First-principles data

Q: What does r²SCAN give for L12 AlPt₃ (same cell size and shape as MnPt₃)?
A: The density of states N(E) averaged over approximately EF ± 0.2 eV is 0.670 states/eV per atom and the average band velocity magnitude at EF is 3.937 10⁵ m/s.

Task: estimate the r²SCAN+rVV10 result for CoNiCu [C2].
Answer: density of states N(E) averaged over approximately EF ± 0.2 eV 0.900 states/eV per atom, spin polarisation in the vicinity of the Fermi level -67.87 % and largest local spin magnetic moment μ_spin 1.962 μB

Q: What does PBE give for AgCuAl₄ [P4/mmm]?
A: The density of states N(E) averaged over approximately EF ± 0.2 eV is 0.331 states/eV per atom.

Q: What does optB88-vdW give for CdI2-type titanium ditelluride (under 4 GPa)?
A: The density of states N(E) averaged over approximately EF ± 0.2 eV is 0.459 states/eV per atom and the average band velocity magnitude at EF is 4.910 10⁵ m/s.

Task: estimate the PBE result for BaAlGe [P-6m2] (+2.25% biaxial strain in the (0001) plane, other dimensions held).
Answer: density of states N(E) averaged over approximately EF ± 0.2 eV 0.565 states/eV per atom, average band velocity magnitude at EF 4.680 10⁵ m/s, E_strain 10.12 meV atom⁻¹ and half-trace of the in-plane stress tensor (compression negative) 2.398 GPa

Task: estimate the PBEsol result for CaZn₂Sb₂ [P3̄m1] (under 4 GPa).
Answer: density of states N(E) averaged over approximately EF ± 0.2 eV 0.046 states/eV per atom

Q: What does PBE give for Pd₃Cu₃Si₂ [Pmmm]?
A: The density of states N(E) averaged over approximately EF ± 0.2 eV is 0.531 states/eV per atom.

Q: What does r²SCAN give for gold (Au) (remark: doubtful)?
A: The density of states N(E) averaged over approximately EF ± 0.2 eV is 0.269 states/eV per atom.

Task: estimate the revPBE result for TiCoNi₂Al₄ [Pm].
Answer: density of states N(E) averaged over approximately EF ± 0.2 eV 0.572 states/eV per atom

Q: What does PBE give for HfTiNb₂N₄ [P2/m] (+0.75% isotropic strain within the (001) plane)?
A: The density of states N(E) averaged over approximately EF ± 0.2 eV is 0.420 states/eV per atom, the E_strain is 1.640 meV atom⁻¹ and the half-trace of the in-plane stress tensor (compression negative) is 3.362 GPa.

Task: estimate the revPBE result for B1 silver fluoride (+1.2% strain applied along the [001] axis) (remark: doubtful).
Answer: density of states N(E) averaged over approximately EF ± 0.2 eV 0.161 states/eV per atom

Experimentally, Ni0.5Pt0.5 (alloy, Fm-3m) has an ordered moment of 0.28 μB (for Ni, magnetic diffuse neutron scattering).
Task: estimate the PBEsol result for L10 NiPt [P4/mmm].
Answer: density of states N(E) averaged over approximately EF ± 0.2 eV 1.490 states/eV per atom, average band velocity magnitude at EF 3.290 10⁵ m/s, spin polarisation in the vicinity of the Fermi level -50.36 % and largest local spin magnetic moment μ_spin 0.745 μB